DFT results

With DFT-r2SCAN, we obtain for Nb2CSi in Pmmn (at 3 GPa) an a of 3.125 angstrom, a lattice parameter b of 4.779 angstrom, a c-axis lattice parameter of 7.517 angstrom, a crystallographic density D_x of 6.683 g/cc, an average nearest-neighbor distance of 2.240 angstrom and an average of the 2 shortest interatomic distances from the Nb site of 2.142 angstrom.
With GFN1-xTB (tight binding), we obtain for GeC in P3m1 (-3% biaxial strain in the (0001) plane) a calculated direct gap E_g,dir of 3.220 eV.
Calculations on Zn6Te5O in P31m with MACE-MPA-0 (machine-learned potential) yield a bulk modulus B of 50 GPa.
Calculations on the silver chloride AgCl in P6_3mc with MACE-MPA-0+D3(BJ) (machine-learned potential) yield a Hill-averaged shear modulus G_H of 0.49 GPa, a Young's modulus (Voigt–Reuss–Hill average) of 1.46 GPa, an elastic modulus C11 of 35.81 GPa, an elastic modulus C12 of 35.13 GPa, an elastic modulus C13 of 35.35 GPa and an elastic modulus C33 of 39.48 GPa. As measured, AgCl (Fm-3m) has a Young's modulus of 20 GPa. As measured, AgCl (rock salt, Fm-3m) has a shear modulus of 8.1 GPa (300 K, Hill average of single-crystal constants, ultrasonic pulse).
With DFT-PBEsol, we obtain for rock-salt SrO an atomic volume of 16.9 Å³/atom. Experiment gives it a volume of 14.99 Å³/atom (diffraction).
With DFT-PBEsol, we obtain for the strontium zirconium titanium oxide Sr2ZrTiO6 in P4/mmm a heat of formation of -3.31 eV per atom.
With DFT (LDA), we obtain for W2SeTe3 in P3m1 (at 4.5 GPa) a calculated direct gap E_g,dir of 1.028 eV.
With DFT (LDA), we obtain for InB3N4 in Imm2 (at 3 GPa) (remark: doubtful: the gap is so narrow that the bands may be crossed or inverted) a calculated E_g of 0.02 eV.
With CHGNet 0.3.0 (machine-learned potential), we obtain for perovskite RbMnF3 in Pm-3m (+2% biaxial strain in the (001) plane, other dimensions held) an E(ε) − E(0) of 5.273 meV per atom and a half-trace of the in-plane stress tensor (compression negative) of 2.318 GPa.
With DFT-PBEsol, we obtain for LaYNi2S6 in P4/mmm (remark: doubtful: it includes the strain energy of another functional's geometry) a heat of formation of -1.12 eV per atom.
With PBE0, we obtain for the potassium copper arsenide K2CuAs in Cmcm (-1.5% biaxial strain in the (001) plane) a calculated E_g of 2.46 eV.
Calculations on Hf4CN3 in C2/m (C2/m order with 38% unlike pairs) with SCAN (remark: doubtful: it includes the strain energy of another functional's geometry) yield a heat of formation of -1.80 eV per atom.